Simulation summary

HgPrRbSe₃ (Cmcm) / r2SCAN+rVV10 (remark: 4f levels left out) / calculated Eg: 1.61 eV
Bi8Rh8O27 (R3m) / HSE06 hybrid DFT / calculated Eg: 0.00 eV
In₇Co₂Zr₃ (Cmmm) / r2SCAN meta-GGA / calculated Eg: 0.00 eV
FeMn₂Si (I4/mmm) / r2SCAN meta-GGA / calculated Eg: 0.00 eV
InK₂RbI₄ (P2/m) / HSE06 hybrid DFT / calculated Eg: 3.64 eV
Np₃K₂CsS₈ (Pc) / HSE06 hybrid DFT / calculated Eg: 1.41 eV
PuZnF₅ (C2/c) / HSE06 hybrid DFT / calculated Eg: 3.89 eV
PdTlF₆ (P1̄) / HSE06 hybrid DFT / calculated Eg: 2.31 eV
Zn₂AgBa₈ (C2/m) / r2SCAN meta-GGA / calculated Eg: 0.00 eV
CsCePdCl6 (C2) / HSE06 hybrid DFT / calculated Eg: 2.77 eV
TiRb₂PoSe₂ (C2/m) / r2SCAN+rVV10 / calculated Eg: 0.86 eV
CeRhSb (Pnma) / r2SCAN meta-GGA / calculated Eg: 0.00 eV
C₆H₈CuN₁₀O₂ (P2₁/c) / HSE06 hybrid DFT / calculated Eg: 4.04 eV
CaBi3O4Br3 (I4mm) / r2SCAN+rVV10 / calculated Eg: 1.23 eV
Tl2BaPuCl8 (P2/m) / HSE06 hybrid DFT / calculated Eg: 0.91 eV
Sr₂Zn₃P₂O₁₄Te₂ (P2₁/c) / HSE06 hybrid DFT / calculated Eg: 5.37 eV
AgAlS2 (Pna21) / HSE06 hybrid DFT / calculated Eg: 3.32 eV [experimental value: AgAlS2 (I-42d): band gap 3.19 eV (single crystal, 300 K, thermoreflectance)]
Al₂GeS (I4̄2d) / HSE06 hybrid DFT / calculated Eg: 1.77 eV
C₁₂H₆Br₂Cu₂FeN₈ (C2/c) / r2SCAN+rVV10 / calculated Eg: 1.13 eV
C₁₈H₂₈N₄O₈ (P1̄) / HSE06 hybrid DFT / calculated Eg: 6.06 eV
HfLi₈O₆ (R3̄) / HSE06 hybrid DFT / calculated Eg: 7.14 eV
Rb2CuCoF6 (Cmmm) / HSE06 hybrid DFT / calculated Eg: 3.14 eV
Na4Pu3SbS8 (R-3m) / HSE06 hybrid DFT / calculated Eg: 2.28 eV
AgPd₉Mn₂ (P4/mmm) / r2SCAN meta-GGA / calculated Eg: 0.00 eV